{"formula": "cubic W-Mg compound WMg₆", "sg": "Fm-3m, No. 225", "xc": "HSE06", "mean atomic volume [Å³ per atom]": 21.7}
{"formula": "monoclinic Ga₂AgCuS₃Te", "sg": "Cm, No. 8", "xc": "MACE-MPA-0+D3(BJ) (machine-learned potential)", "mean atomic volume [Å³ per atom]": 21.6}
{"formula": "orthorhombic hafnium molybdenum nitride HfMo₂N₂", "sg": "Immm, No. 71", "xc": "PET-OMAD-S (machine-learned potential)", "mean atomic volume [Å³ per atom]": 11.7}
{"formula": "Cu3IrCd8", "sg": "Pm-3m", "xc": "HSE06", "mean atomic volume [Å³ per atom]": 21.0}
{"formula": "tetragonal CuFeAg₂P₂O₈", "sg": "P-4, No. 81", "case": "uniaxial strain ∥ [001]: +3%", "xc": "SevenNet-0 (machine-learned potential)", "remark": "doubtful: it relaxed to a cell whose proportions differ from the given one's by over 8%", "mean atomic volume [Å³ per atom]": 14.7}
{"formula": "trigonal Cr₃W₃C₂N₄", "sg": "P3m1, No. 156", "xc": "MACE-MPA-0 (machine-learned potential)", "mean atomic volume [Å³ per atom]": 9.2}
{"formula": "tetragonal AgEuSeF", "sg": "P4/nmm, No. 129", "xc": "SevenNet-0 (machine-learned potential)", "mean atomic volume [Å³ per atom]": 20.2, "measured": "volume = 19.89 Å³/atom (293 K, diffraction)"}
{"formula": "rhombohedral titanium sulfide Ti₂S₃", "sg": "R-3, No. 148", "xc": "HSE06", "mean atomic volume [Å³ per atom]": 17.4}
{"formula": "stannite ZnCu₂SiTe₄", "case": "biaxial ε∥ = +3%, (110) plane", "xc": "HSE06", "mean atomic volume [Å³ per atom]": 28.0}
{"formula": "Zr3Ni3Ge2Si", "sg": "P-62m", "xc": "HSE06", "mean atomic volume [Å³ per atom]": 15.3}
{"formula": "orthorhombic strontium calcium magnesium chloride Sr₂CaMgCl₈", "sg": "Cmmm, No. 65", "case": "biaxial ε∥ = +2%, (100) plane", "xc": "r2SCAN", "mean atomic volume [Å³ per atom]": 29.9}
{"formula": "Cu2BiSbS2Cl4", "sg": "Amm2", "xc": "PBEsol+D3(BJ)", "mean atomic volume [Å³ per atom]": 19.8}
{"formula": "TiTaO4", "sg": "I-4m2", "xc": "PBEsol", "mean atomic volume [Å³ per atom]": 12.2}
{"formula": "tetragonal Ir-Mo-Al compound IrMo₄Al₅", "sg": "P4/mmm, No. 123", "xc": "HSEsol", "mean atomic volume [Å³ per atom]": 14.6}
{"formula": "cubic strontium iron tantalum oxide Sr₂FeTaO₆", "sg": "Fm-3m, No. 225", "xc": "SevenNet-l3i5 (machine-learned potential)", "mean atomic volume [Å³ per atom]": 13.0, "measured": "Sr2FeTaO6 (P21/c): volume = 12.57 Å³/atom (diffraction)"}
{"formula": "tetragonal Pt-Pd-Cu compound PtPd₂Cu₉", "sg": "P4/mmm, No. 123", "case": "uniaxial strain ∥ [100]: -3%", "xc": "EAM (force field)", "mean atomic volume [Å³ per atom]": 12.3}
{"formula": "hexagonal potassium tin arsenide KSnAs", "sg": "P6₃mc, No. 186", "case": "biaxial ε∥ = +2%, (10-10) plane", "xc": "LDA", "mean atomic volume [Å³ per atom]": 30.3, "measured": "unstrained KSnAs (P63mc): volume = 31.13 Å³/atom (diffraction)"}
{"formula": "Ba2PbGeO6", "sg": "P4/mmm", "xc": "r2SCAN", "mean atomic volume [Å³ per atom]": 14.2}
{"formula": "rhombohedral palladium zirconium fluoride PdZrF₆", "sg": "R-3, No. 148", "case": "pressurized to 6 GPa", "xc": "PET-MAD-S 1.6 (machine-learned potential)", "mean atomic volume [Å³ per atom]": 12.8}
{"formula": "tetragonal Ag-In compound AgIn₅", "sg": "I4/mcm, No. 140", "case": "pressurized to 1 GPa", "xc": "r²SCAN+D3(BJ)", "mean atomic volume [Å³ per atom]": 23.9}
{"formula": "tetragonal Cr-Mn-Pd compound CrMnPd₆", "sg": "P4/mmm, No. 123", "xc": "PET-OMat-S (machine-learned potential)", "mean atomic volume [Å³ per atom]": 14.9}
{"formula": "CePt", "sg": "Cmcm", "xc": "PBEsol", "mean atomic volume [Å³ per atom]": 22.4, "measured": "volume = 23.78 Å³/atom (diffraction)"}
{"formula": "trigonal Zn₅Hg₃S₆Te₂", "sg": "P3m1, No. 156", "xc": "Stillinger-Weber (force field)", "mean atomic volume [Å³ per atom]": 23.9}
{"formula": "rhombohedral Y₂TeS", "sg": "R-3m, No. 166", "xc": "r2SCAN", "mean atomic volume [Å³ per atom]": 25.1}